Calculated properties

Ti3Se4Te2 in C2/m was studied in HSE06+D3(BJ), where its calculated energy band gap equals 0.00 eV.
Within HSE06+D3(BJ), C22H14N2 in P2_1/c (at 4.5 GPa) is found to have a calculated energy band gap of 2.58 eV.
Within DFT-HSE06, SnAl4SiTe2 in I-4 is found to have a calculated energy band gap of 1.55 eV.
Within DFT-HSE06, WTa3S6 in R3 (+1.6% uniaxial strain along [11-20]) is found to have a calculated energy band gap of 0.00 eV.
SnHf3Se7Te in P3m1 (+2.4% biaxial strain in the (0001) plane, other dimensions held) was studied in rev-vdW-DF2, where its calculated energy band gap equals 0.00 eV.
Within HSE12s, Ta2W3Mo2 in R-3m is found to have a calculated energy band gap of 0.00 eV.
CoNbSe2 in P-4m2 (+3.6% biaxial strain in the (001) plane) was studied in vdW-DF-cx, where its calculated energy band gap equals 0.00 eV.
Mg4La3Sr in I4_1/amd was studied in DFT-HSE06, where its calculated energy band gap equals 0.00 eV.
Within DFT-HSE06, Ga2B3N3P2 in I-4m2 (at 9 GPa) is found to have a calculated energy band gap of 0.00 eV.
Within optB88-vdW, Hf3S5Se in R3 is found to have a calculated energy band gap of 0.92 eV. In experiments on Hf3S5Se (alloy, P-3m1), the band gap is 1.73 eV (300 K, optical absorption edge).
Lu4Sr3O9 in R3 was studied in DFT-HSE06, where its calculated energy band gap equals 4.99 eV.
Sn3In3Pd4 in P2/m was studied in DFT-r2SCAN, where its calculated energy band gap equals 0.00 eV.
Within LAK, Ti3HfGe4 in Pmmm (+3.38% shear strain between [100] and [010]) is found to have a calculated energy band gap of 0.00 eV.
Within GW (G₀W₀@r2SCAN), MnAl2HfO6 in R3 (remark: not the ground state) is found to have a calculated energy band gap of 5.09 eV.
CaAu4In2Sn in R-3m was studied in DFT-HSE06, where its calculated energy band gap equals 0.00 eV.
Within rVV10, monoclinic L-histidine (C6H9N3O2) is found to have a calculated energy band gap of 4.23 eV.
karrooite (Ti2MgO5) was studied in DFT-HSE06, where its calculated energy band gap equals 4.51 eV. In the lab, it shows a band gap of 3.6 eV (298 K).
Within DFT-HSE06, Al3In4P6Sb in R3m is found to have a calculated energy band gap of 1.16 eV.
InTi4N2S in P-6m2 (+2.4% biaxial strain in the (11-20) plane, other dimensions held) was studied in r2SCAN+SOC, where its calculated energy band gap equals 0.00 eV.
B8 BaO (-3% biaxial strain in the (10-10) plane, other dimensions held) was studied in DD-PBE0, where its calculated energy band gap equals 4.17 eV. When unstrained BaO (Fm-3m) is measured, the band gap is 4.2 eV (single crystal).
SnAlBa2P in P2_1/m was studied in DFT-HSE06, where its calculated energy band gap equals 0.50 eV.
Sn3Y in Cmcm (at 2 GPa) was studied in DFT-r2SCAN, where its calculated energy band gap equals 0.00 eV.
Within DFT-r2SCAN, PdYMg in Pnma is found to have a calculated energy band gap of 0.00 eV.
Within DFT-HSE06, AsNO in I2_12_12_1 (on the lattice of PNO) is found to have a calculated energy band gap of 4.34 eV.